DFT results

We ran PBE+D3(BJ) on MoVS2Se2 (P-6m2) ((0001) plane strained biaxially by -1.5%) and found that its net magnetization is 0.1 μB/atom.
When CaCrCl5 (C2/c) ((001)-layered antiferromagnetic order) is calculated with PBEsol, the net magnetization is 0.0 μB/atom.
We ran PBE+U on RbIn2FeF10 (Pmma) and found that its net magnetization is 0.0 μB/atom.
We ran r2SCAN on CeC3O6H3 (R3m) (biaxially strained by +2% in the (0001) plane, cell otherwise fixed) and found that its net magnetization is 0.1 μB/atom.
We ran r2SCAN on MnPtGe (P6_3/mmc) (FM state) and found that its net magnetization is 1.3 μB/atom. In the lab, MnPtGe (P-62c) shows a saturation moment per atom of 1.1 μB (powder, 1.8 K, SQUID magnetometry).
We ran PBE+U on Rb2NiSi2O6 (C222_1) and found that its net magnetization is 0.2 μB/atom.
When L11 NiCu (R-3m) ((0001) plane strained biaxially by +1%) is calculated with PBEsol (remark: doubtful), the net magnetization is 0.0 μB/atom.
When NiAs-type CrSb (at 5 GPa) is calculated with LDA, the net magnetization is 1.1 μB/atom.
When KBiVO4 (R-3) is calculated with PBE+U, the net magnetization is 0.0 μB/atom.
We ran LDA (VWN) on MnFeCoPd (P4mm) and found that its net magnetization is 1.6 μB/atom.
We ran r2SCAN+rVV10 on Ru3Fe3S8 (R-3m) and found that its net magnetization is 0.5 μB/atom.
We ran PBE+U on Na10EuSn12 (I-43m) and found that its net magnetization is 0.3 μB/atom.
When AuInCr4Se8 (F-43m) is calculated with HSE06, the net magnetization is 0.9 μB/atom.
When TiNbO4 (I-4m2) (+3.38% shear strain between [100] and [001]) is calculated with PBE, the net magnetization is 0.1 μB/atom.
When L10 CoPt is calculated with PBEsol, the net magnetization is 1.1 μB/atom. In the lab, CoPt (P4/mmm) shows a net moment of 1.2 μB/atom.
When GdMn2 (F-43m) is calculated with LDA (remark: not the ground state), the net magnetization is 0.2 μB/atom. In the lab, GdMn2 (Fd-3m) shows a saturation moment per atom of 0.933 μB (0 K).